First-principles data

ZrPtSiP in P4/nmm was studied in GGA-PBEsol, where its volume equals 16 Å³/atom.
Within GGA-PBE, monoclinic K3Bi2 in C2/c, #15 is found to have a volume of 43 Å³/atom.
GeSi2 in Cm (-0.75% uniaxial strain along [001]) was studied in GGA-PBE, where its volume equals 21 Å³/atom.
Within GGA-PBE, hexagonal LiBaAs in P-6m2, #187 (biaxial ε_∥ = -2.4%, (0001) plane) is found to have a volume of 27 Å³/atom.
BaEuTi2O6 in P4/mmm was studied in PET-OMat-S (machine-learned potential), where its volume equals 13 Å³/atom.
Within GFN1-xTB (tight binding), Sn2GeSi5 in Cm (+1% uniaxial strain along [100]) is found to have a volume of 24 Å³/atom.
Within GGA-PBEsol, hexagonal nickel selenide is found to have a volume of 15 Å³/atom. Measurements on it find a volume of 15.55 Å³/atom (diffraction).
monoclinic Ga2Al2PAs3 in Cm, #8 was studied in GFN1-xTB (tight binding), where its volume equals 22 Å³/atom.
Within MACE-MPA-0+D3(BJ) (machine-learned potential), tetragonal BaCaCu4O4 in I-4m2, #119 is found to have a volume of 15 Å³/atom.
Within GGA-PBEsol, zinc-blende gallium arsenide in F-43m, #216 is found to have a volume of 23 Å³/atom. When GaAs (F-43m) is measured, the volume is 22.59 Å³/atom (diffraction).
trigonal MgZnO2 in P3m1, #156 (uniaxially strained by +2% along [0001]) was studied in rigid-ion Morse (force field), where its volume equals 12 Å³/atom.
Within PET-OMat-S (machine-learned potential), monoclinic CoCu in C2/m, #12 (uniaxially strained by +0.8% along [100]) is found to have a volume of 11 Å³/atom.
Within MACE-MPA-0 (machine-learned potential), monoclinic MnMoGe2 in P21, #4 (biaxial ε_∥ = -2%, (001) plane) is found to have a volume of 14 Å³/atom.
Within r2SCAN+rVV10, Sn3Si4C3Ge4 in R3m (at 6 GPa) is found to have a volume of 17 Å³/atom.
monoclinic Hf2ZrTiS8 in P2/m, #10 (biaxial ε_∥ = -2%, (001) plane) was studied in PBE+D3(BJ), where its volume equals 20 Å³/atom.
Ti3Nb2Al3 in P63/mcm (-1.5% biaxial strain in the (10-10) plane) was studied in PET-MAD-S 1.6 (machine-learned potential), where its volume equals 17 Å³/atom.
Within optB88-vdW, α-hafnium nitride bromide (P = 6 GPa) is found to have a volume of 19 Å³/atom. Measurements on HfNBr (Pmmn) at ambient pressure find a volume of 21.12 Å³/atom (diffraction).
orthorhombic CoPt2Ni in Pmmm, #47 (biaxial ε_∥ = -1.5%, (100) plane) was studied in GGA-PBEsol, where its volume equals 13 Å³/atom.
Within GGA-PBEsol, Ru2B3 in P63/mmc (-1% biaxial strain in the (0001) plane) is found to have a volume of 9 Å³/atom. Measurements on unstrained Ru2B3 (P63/mmc) find a volume of 9.36 Å³/atom (diffraction).
cubic MgZn3S4 in Pm-3m, #221 (P = 2.5 GPa) was studied in SevenNet-0 (machine-learned potential), where its volume equals 17 Å³/atom.
Within GGA-PBEsol, orthorhombic HZO in Cmmm, #65 is found to have a volume of 13 Å³/atom.
Within GGA-PBE, NaCl-type indium phosphide is found to have a volume of 21 Å³/atom. In experiments on InP (F-43m), the volume is 25.27 Å³/atom (diffraction).
face-centered cubic rhodium was studied in GGA-PBEsol, where its volume equals 13 Å³/atom. Measurements on Rh (Fm-3m) find a volume of 13.75 Å³/atom (diffraction).
rhombohedral InGa3AsSb3 in R3m, #160 was studied in GGA-PBE, where its volume equals 30 Å³/atom.